Simulation summary

r2SCAN run on Ba3MgAg3 (P-1), neutral Mg vacancy, 28-atom cell finished: near-Fermi-level density of states (DOS, window half-width ≈ 0.4 eV) = 0.680 states/eV per atom
PET-OMAD-S (machine-learned potential) run on indium oxide (R-3) finished: mean atomic volume = 13.6 Å3/atom; vs experiment: In2O3 (R-3c): volume = 12.61 Å³/atom (diffraction)
revTPSS run on rutile tin dioxide (P4_2/mnm) finished: directional harmonic mean hole mass ⟨1/m_h*⟩⁻¹ = 1.358 m₀
PBEsol run on Hf5AgSn3 (P63/mcm), Y substituting for Hf (7-fold site), 1 in 20 finished: ΔE_sub = -0.44 eV
r2SCAN+D3(BJ) run on VMo3Se5Te3 (Pm) finished: mean atomic volume = 22.3 Å3/atom
LDA run on Hf2SSe3 (Pmn21), sheet, 1 layer finished: IP = 5.83 eV
PBEsol run on Sn2Al2Ba (I4/mmm) finished: near-Fermi-level density of states (DOS, window half-width ≈ 0.4 eV) = 0.356 states/eV per atom
mBEEF run on CsCl-type GaCo, Bi incorporated on the Ga sublattice, substituted fraction x = 1/16 finished: near-Fermi-level density of states (DOS, window half-width ≈ 0.4 eV) = 0.447 states/eV per atom, spin polarisation in the vicinity of the Fermi level = 16.60 %, net spin magnetic moment per cell = 8.951 Bohr magnetons, max. atomic spin moment m_s = 0.807 Bohr magnetons
LDA run on NiAs-type aluminum phosphide, Pt incorporated on the Al sublattice, substituted fraction x = 1/18 finished: near-Fermi-level density of states (DOS, window half-width ≈ 0.4 eV) = 0.149 states/eV per atom
HSE06 run on RhAsTe (P2_13) finished: bulk modulus = 137 GPa
HSE06 run on AlGa3InP5 (Imm2) finished: calculated lowest direct band-gap energy E_dir = 2.112 eV, directional harmonic mean hole mass ⟨1/m_h*⟩⁻¹ = 0.276 m₀
r2SCAN+D4 run on InGaNAs (Pmc21), (110) surface, 13.2 Å film finished: electron affinity χ = 4.59 eV
HSE06+D3(BJ) run on PtTiTe4 (P-3m1), neutral Ti-site vacancy, 24 atoms/cell finished: near-Fermi-level density of states (DOS, window half-width ≈ 0.4 eV) = 0.322 states/eV per atom
DD-RSH-CAM run on macedonite (lead titanate) finished: calculated largest energy gap near the Fermi level = 3.822 eV, calculated HOMO-LUMO gap = 3.822 eV
PET-OMat-S (machine-learned potential) run on Ni9Nb5Ti (Cm) finished: formation energy per atom = -0.15 eV atom⁻¹
r2SCAN run on Sn2GeSi (Pm), Sb incorporated on the Sn sublattice (site 4 of 6), substituted fraction x = 1/12 finished: ΔE_sub = 0.58 eV